First-principles data

Experiment gives CdO (Fm-3m) an optical gap of 2.1 eV (mostly optical data, may exceed electronic gap). At the r2SCANh level, CdO (Fm-3m) shows a calculated band gap of 0.79 eV.

According to DFT (PBE), V2SnGe (Pmmm) has an electronic density of states near the Fermi level (within about 0.2 eV) of 0.833 states/eV per atom and an average electron speed at the Fermi level of 3.569 10⁵ m/s.

At the r2SCAN meta-GGA level, Cd2MnSeTe2 (Imm2) (-3% biaxial strain in the (001) plane, other dimensions held) shows a maximum spin magnetic moment on a single atom of 4.253 μ_B.

Measurements on FeNi3 (Pm-3m) find a volume of 11.14 Å³/atom (diffraction). According to r2SCAN+rVV10, L12 FeNi3 (Pm-3m) has an atomic volume of 10.8 Å^3/atom.